Calculated properties

DD-r2SCANH with spin-orbit coupling run on tetragonal thallium indium selenide (space group I4/mcm) finished: computed VBM–CBM gap = 1.21 eV; vs measured: band gap = 1.18 eV (300 K, optical absorption edge)
DFT-HSE06 run on MgSnO4H2 (space group P21/c) finished: computed VBM–CBM gap = 4.67 eV
DFT-HSE06 run on LiBrF4 (space group I-4) finished: computed VBM–CBM gap = 5.21 eV
DFT-r2SCAN run on Pd17Se15 (space group Pm-3m) finished: computed VBM–CBM gap = 0.00 eV; vs measured: band gap = 0 eV (a metal, no gap)
DFT-HSE06 run on ordered Mg0.2Cd0.8O (space group R-3m) finished: computed VBM–CBM gap = 1.52 eV
DFT-r2SCAN run on nickel ruthenium aluminum telluride Ni5RuAl3Te (space group P4/nmm) finished: computed VBM–CBM gap = 0.00 eV
DFT-r2SCAN run on calcium lutetium oxide Ca3Lu2O6 (space group C2/m) finished: computed VBM–CBM gap = 4.36 eV
r2SCANh run on BeMgGeO4 (space group Pnma) finished: computed VBM–CBM gap = 6.05 eV
DD-r2SCANH with spin-orbit coupling run on SiPSe (space group P21/c) finished: computed VBM–CBM gap = 2.84 eV
DFT-HSE06 run on Tl2Si2O7 (space group C2/m) finished: computed VBM–CBM gap = 2.60 eV
HSE06+D3 run on HgCdZnS3HCl (space group P21/m) finished: computed VBM–CBM gap = 2.47 eV
DFT-HSE06 run on Cu4SiS4 (space group Pnma) finished: computed VBM–CBM gap = 2.13 eV
DFT-r2SCAN run on Ta5CN4 (space group P63/mmc) finished: computed VBM–CBM gap = 0.00 eV
HSE06+D3 run on thallium bismuth platinum oxide Tl2Bi4PtO8 (space group P-1) finished: computed VBM–CBM gap = 2.08 eV
DD-RSH-CAM run on BeAl2SiO6 (space group Pnma) finished: computed VBM–CBM gap = 10.00 eV
r2SCAN+rVV10 run on rubidium copper antimonide Rb5CuSb2 (space group R-3m) finished: computed VBM–CBM gap = 1.16 eV
DFT-r2SCAN run on La3Ni4 intermetallic (space group R-3) finished: computed VBM–CBM gap = 0.00 eV
DFT-HSE06 run on calcium lead oxide Ca11PbO12 (space group P-3m1) finished: computed VBM–CBM gap = 3.21 eV
DFT-HSE06 run on TaNiBiSrO6 (space group Pc) finished: computed VBM–CBM gap = 4.29 eV
DFT-HSE06 run on neodymium copper oxide Nd3CuO6 (space group C2/m) (remark: 4f levels left out) finished: computed VBM–CBM gap = 2.36 eV
DFT-r2SCAN run on ScCu (space group Cmcm) finished: computed VBM–CBM gap = 0.00 eV; vs measured: ScCu (CsCl type, Pm-3m): band gap = 0 eV (a metal, no gap)
DFT-HSE06 run on ReW2VZr2O16 (space group Pm) finished: computed VBM–CBM gap = 3.43 eV
DFT-HSE06 run on Si2S3 (space group P-31m) finished: computed VBM–CBM gap = 3.34 eV
r2SCAN+rVV10 run on Al4Sb2Te2Se (space group Cmc21) finished: computed VBM–CBM gap = 2.11 eV
DD-r2SCANH with spin-orbit coupling run on barium lutetium gold selenide BaLuAuSe3 (space group Cmcm) finished: computed VBM–CBM gap = 2.23 eV
DFT-r2SCAN run on potassium barium rhenium oxide KBa2ReO6 (space group P21/c) finished: computed VBM–CBM gap = 2.54 eV
DFT-HSE06 run on lithium cadmium vanadium selenide Li3Cd20VSe24 (space group R3) finished: computed VBM–CBM gap = 1.29 eV
DFT-HSE06 run on Sb(N3)3 (space group P-1) finished: computed VBM–CBM gap = 3.27 eV
DFT-HSE06 run on BaLaBeO3F (space group P-6m2) finished: computed VBM–CBM gap = 3.91 eV
HSE06+D3 run on CsSiBr3 (space group R3m) finished: computed VBM–CBM gap = 1.48 eV
DFT-r2SCAN run on MnTiN2 (space group P-3m1) finished: computed VBM–CBM gap = 0.00 eV
DFT-HSE06 run on K2Mg[B6O7(OH)6]2·4H2O (space group P-1) finished: computed VBM–CBM gap = 7.47 eV